Calculated properties

Q: What does HSE06 give for trigonal SnTi2O6 (P-31m, No. 162)?
A: The V/N is 10.7 A^3/atom.

Q: What does r2SCAN give for CaB2C14 (Cmmm)?
A: The V/N is 11.6 A^3/atom.

Q: What does PBEsol give for tetragonal ReTi6N4 (I4/mmm, No. 139)?
A: The V/N is 11.0 A^3/atom.

Task: estimate the r2SCAN+D4 result for monoclinic Th2Te5 (C2/m, No. 12).
Answer: V/N 34.0 A^3/atom

Q: What does r2SCAN give for TbTa4Fe10Al5 (I4/mmm)?
A: The V/N is 13.9 A^3/atom.

Task: estimate the HSE06 result for MgSn2O5 (Cmcm).
Answer: V/N 12.9 A^3/atom

Task: estimate the HSE06 result for tetragonal AlBe2PN4 (I-42m, No. 121).
Answer: V/N 8.3 A^3/atom

Q: What does HSE06 give for orthorhombic WO3 (tungsten trioxide) (Aem2, No. 39)?
A: The V/N is 14.4 A^3/atom.
Experiment gives WO3 (P21/c) a volume of 13.24 Å³/atom (diffraction).